{"formula": "Cr3Si-type RhNb3", "xc": "r²SCAN+SOC", "volume per atom [Å³ per atom]": 17.1, "lab value": "volume = 16.73 Å³/atom (diffraction)"}
{"formula": "VCsSSe2", "sg": "P-1", "xc": "DFT-HSE06", "maximum local spin moment [μ_B]": 1.153}
{"formula": "Pt2IrV3", "sg": "C2/m", "xc": "DFT-HSE06", "N(E) within ~0.2 eV of E_F [states/eV per atom]": 0.539}
{"formula": "B3PAsSb", "sg": "P3m1", "xc": "DFT-HSE06", "calculated min. direct gap [eV]": 2.306}
{"formula": "TiSn3S5Se3", "sg": "R3m", "xc": "optB88-vdW", "remark": "doubtful: the gap is so narrow that the bands may be inverted", "m_e* [mₑ]": 0.29}
{"formula": "TaScBa2O6", "sg": "Fm-3m", "case": "using the Ba2FeTaO6 cell parameters", "xc": "PET-OMat-S (machine-learned potential)", "softest optical mode frequency at q = 0 (negative if unstable) [1/cm]": 101.9}
{"formula": "Hg2CdTe2Se", "sg": "Cmc21", "xc": "DFT-r2SCAN", "highest zone-center phonon frequency of the computed cell [1/cm]": 178.9}
{"formula": "Zr4Te4SSe3", "sg": "Cm", "xc": "rVV10", "bulk modulus B_0 [GPa]": 30}
{"formula": "W3SSe5", "sg": "P3m1", "xc": "rVV10", "N(E) within ~0.2 eV of E_F [states/eV per atom]": 0.419, "isotropic shear modulus μ (Hill approximation) [GPa]": 26.31, "VRH Young's modulus [GPa]": 66.71, "second-order elastic constant C11 [GPa]": 142.9, "second-order elastic constant C12 [GPa]": 3.53, "second-order elastic constant C13 [GPa]": 30.40}
{"formula": "Hf7TiN4", "sg": "Imm2", "xc": "PET-MAD-S 1.6 (machine-learned potential)", "volume per atom [Å³ per atom]": 14.9}
{"formula": "FeTi4", "sg": "I4/m", "xc": "DFT-PBEsol", "bulk modulus B_0 [GPa]": 139}
{"formula": "BN", "sg": "Fm-3m", "xc": "evGW0@r²SCAN", "calculated band gap [eV]": 2.00, "lab value": "BN (hexagonal, P63/mmc): band gap = 5.95 eV (single crystal, direct, estimated from experiment)"}
{"formula": "Cu3CsS2", "sg": "C2/m", "xc": "DFT-HSE06", "ΔH_f [eV/atom]": -0.61}
{"formula": "Li4RbCsP2", "sg": "Pmm2", "xc": "DFT-PBEsol", "elastic Debye temperature θ_D [K]": 250.8}
{"formula": "Zn2Hg2MgS5", "sg": "R3m", "xc": "PET-MAD-S 1.6 (machine-learned potential)", "remark": "without LO-TO splitting", "highest Γ-point phonon frequency [1/cm]": 378}
{"formula": "Zn2HgCdSe4", "sg": "P-42m", "case": "using the CdHgZn2S4 cell parameters", "xc": "DFT-HSE06", "calculated min. direct gap [eV]": 1.692}
{"formula": "BiGaS3", "sg": "P21/m", "xc": "r²SCAN+rVV10+SOC", "m_e* [mₑ]": 0.77}
{"formula": "CdCaSrAsSb", "sg": "Cmc21", "case": "uniaxial [100] strain of -1%", "xc": "DFT-HSE06", "cell length a [Å]": 4.476, "unit-cell parameter b [Å]": 17.26, "cell parameter along the c axis [Å]": 7.656, "density ρ [g cm⁻³]": 4.906, "mean nearest-neighbour (NN) spacing [Å]": 2.880, "smallest first-neighbour distance of antimony [Å]": 2.942}
{"formula": "Zn2Li2Ca3P4", "sg": "P-3m1", "xc": "r²SCAN+SOC", "volume per atom [Å³ per atom]": 19.1}
{"formula": "NbWAl", "sg": "I4mm", "xc": "DFT-r2SCAN", "calculated band gap [eV]": 0.00}
{"formula": "W3MoS7O", "sg": "Pm", "xc": "HSE06+D3(BJ)", "bulk modulus B_0 [GPa]": 79}
{"formula": "Si4C3Ge", "sg": "I-42m", "xc": "vdW-DF-cx", "ΔH_f [eV/atom]": 0.12}
{"formula": "CuTa", "sg": "P-6m2", "xc": "DFT-HSE06", "ΔH_f [eV/atom]": 0.32}
{"formula": "TiGe2", "sg": "P6222", "xc": "DFT-PBEsol", "remark": "without LO-TO splitting", "highest Γ-point phonon frequency [1/cm]": 279}